Computed values

- CdPtNbLi (F-43m): LDA cell volume per atom 15.3 Å3/atom
- MgTi2Au3 (P4/mmm): SevenNet-l3i5 (machine-learned potential) (remark: doubtful: it relaxed to a cell whose proportions differ from the given one's by over 8%) cell volume per atom 17.9 Å3/atom
- Ga2In3P3Sb2 (R3m): PBEsol0+SOC cell volume per atom 26.1 Å3/atom
- TaRu3 (P63/mmc): MACE-MPA-0 (machine-learned potential) cell volume per atom 14.9 Å3/atom
- SnGe3SeTe3 (Pm), -1.5% biaxial strain in the (001) plane: r2SCAN+rVV10+SOC cell volume per atom 27.6 Å3/atom
- TiSTe (P3m1): r2SCAN+rVV10 cell volume per atom 23.9 Å3/atom
- CrNi5 (P4/mmm): PBEsol cell volume per atom 10.5 Å3/atom
- Be3ZnSe4 (P-43m): GFN1-xTB (tight binding) cell volume per atom 18.7 Å3/atom
- Bi3AuCu2Sr6 (Immm): PET-MAD-S 1.6 (machine-learned potential) cell volume per atom 31.7 Å3/atom
- Al2Ga2TeS3Se2 (P1): MACE-MPA-0 (machine-learned potential) cell volume per atom 25.8 Å3/atom
- Hf2CSn (R-3m): r2SCAN+SOC cell volume per atom 17.5 Å3/atom
- LaScTa2O8 (C2), -2% biaxial strain in the (100) plane: PET-MAD-S 1.6+D3(BJ) (machine-learned potential) cell volume per atom 12.0 Å3/atom
- Pd2ZrCa (P4/mmm): PBEsol cell volume per atom 20.0 Å3/atom
- AlLi2BaS4 (I222): r²SCAN cell volume per atom 22.5 Å3/atom
- rhombohedral Bi (R-3m), -1.5% uniaxial strain along [1-100]: HSE06 cell volume per atom 35.9 Å3/atom [expt.: unstrained Bi (R-3m): volume = 35.38 Å³/atom (diffraction)]
- Sc2TaC2 (C2/c): HSE06 cell volume per atom 14.5 Å3/atom
- Cu3Y2Si (R-3m): HSE12s cell volume per atom 17.4 Å3/atom
- VGaO4 (I-4): HSE06 cell volume per atom 20.8 Å3/atom
- ZnNiZr2 (P4/mmm): mBEEF cell volume per atom 17.3 Å3/atom
- Cu3Sn4 (C2/m): LDA cell volume per atom 18.9 Å3/atom
- SnS2 (I-42d): r2SCAN+rVV10 (remark: doubtful: it relaxed to a cell whose proportions differ from the given one's by over 8%) cell volume per atom 27.0 Å3/atom
- TaNb2N (Cmmm): AM05 cell volume per atom 14.7 Å3/atom
- MnP-type NiSi (Pnma): HSE12s (remark: doubtful: it relaxed to a cell whose proportions differ from the given one's by over 8%) cell volume per atom 11.7 Å3/atom [expt.: volume = 12.09 Å³/atom (diffraction)]
- TaPt2Cu (I4/mmm): PET-OMAD-S (machine-learned potential) cell volume per atom 14.6 Å3/atom